Calculations on BiSb3Se2Te4 in R3m (biaxially strained by +1% in the (0001) plane) with PBE+D3(BJ) yield a V/N of 30 Å³ per atom.

With SevenNet-0 (machine-learned potential), we obtain for Ag2TaNbO6 in R-3 a V/N of 13 Å³ per atom.

Calculations on Au2Bi in Fd-3m (at a pressure of 1.5 GPa) with PBE yield a V/N of 22 Å³ per atom. In experiments on Au2Bi (Fd-3m) at ambient pressure, the volume is 20.87 Å³/atom (diffraction).

With PBE, we obtain for rock-salt LaSb in Fm-3m a V/N of 35 Å³ per atom. When it is measured, the volume is 34.17 Å³/atom (diffraction).

Calculations on K3InCl6 in Fm-3m (at a pressure of 4.5 GPa) with r2SCAN yield a V/N of 27 Å³ per atom. In experiments on K3InCl6 (P21/c) at ambient pressure, the volume is 27.65 Å³/atom (295 K, diffraction).

Calculations on RuTaTe4 in P2/m with rev-vdW-DF2 yield a V/N of 26 Å³ per atom.

Calculations on gamma-CuTi-type TiAg (biaxially strained by +0.75% in the (001) plane) with PBE yield a V/N of 18 Å³ per atom. As measured, unstrained TiAg (P4/mmm) has a volume of 17.17 Å³/atom (diffraction).

With PET-OMat-S (machine-learned potential), we obtain for Ti2CN in R-3m (at a pressure of 5 GPa) a V/N of 10 Å³ per atom.